Crystal	Symmetry	lab value	Method	Remark	V/N [Å3/atom]
FeSi-type ReSi	-	volume 13.61 Å³/atom (diffraction)	PBE	-	14
Heusler AlCo$_{2}$Ti	Fm$\bar{3}$m	-	optB86b-vdW	-	12
Ni$_{2}$Sc	Fd$\bar{3}$m	volume 13.72 Å³/atom (diffraction)	PBE0	-	13
monoclinic La$_{2}$O$_{7}$Ti$_{2}$	-	volume 12.65 Å³/atom (diffraction)	PBE	-	13
double perovskite CaO$_{6}$Sr$_{2}$W	P2$_{1}$/c	volume 13.84 Å³/atom (293 K, diffraction)	PBEsol	-	14
Cs$_{2}$O$_{4}$S	Pnma	volume 20.13 Å³/atom (diffraction)	vdW-DF3-opt2	-	20
AlCu$_{2}$Mn Heusler alloy	Fm$\bar{3}$m	volume 13.17 Å³/atom (diffraction)	PBE+D3	-	12
stannite Cu$_{2}$GeSe$_{4}$Zn	I$\bar{4}$2m	volume 21.73 Å³/atom (diffraction)	optB86b-vdW	-	22
Si	-	volume 20.02 Å³/atom (298 K, diffraction)	BEEF-vdW	-	20
orthorhombic As$_{2}$O$_{5}$	-	volume 12.07 Å³/atom (diffraction)	r2SCAN+rVV10	-	12
La3Ni	Pnma	-	vdW-DF3-opt2	-	29
Sm-211 (BaCuO$_{5}$Sm$_{2}$)	-	volume 14.42 Å³/atom (diffraction)	LDA	-	14
defect chalcopyrite Ga$_{2}$HgSe$_{4}$	-	-	optB88-vdW	-	26
La$_{2}$MgO$_{6}$Ti	P2$_{1}$/c	volume 12.10 Å³/atom (diffraction)	r2SCAN+D3	-	12
Cl$_{3}$Ga	C2/m	volume 29.31 Å³/atom (diffraction)	AM05	it relaxed far from the starting structure	69
B$_{4}$Y	P4/mbm	volume 10.16 Å³/atom (diffraction)	r2SCAN+rVV10	-	10
α-F$_{3}$Ga	-	volume 11.77 Å³/atom (293 K, diffraction)	PET-OMATPES (a learned potential that was trained on r2SCAN), at its own relaxed structure and not DFT's	-	12
Al$_{4}$BaSe$_{7}$	Pc	volume 25.32 Å³/atom (93 K, diffraction)	HSEsol	-	26
K$_{2}$O$_{2}$	Cmce	volume 19.10 Å³/atom (diffraction)	LAK	-	19
Ni$_{3}$Sn$_{4}$	C2/m	volume 17.86 Å³/atom (diffraction)	BLYP	-	20
HgIn$_{2}$Se$_{4}$	I$\bar{4}$	volume 28.00 Å³/atom (diffraction)	rVV10	-	30
1T-TiSe2	P-3m1	volume 21.60 Å³/atom (diffraction)	PBE0	-	24
orthorhombic CsPbBr3	Pnma	volume 39.66 Å³/atom (293 K, diffraction)	HSE06	-	41
Ba2BiInSe5	Cmc21	volume 30.29 Å³/atom (293 K, diffraction)	r2SCAN+D3	-	30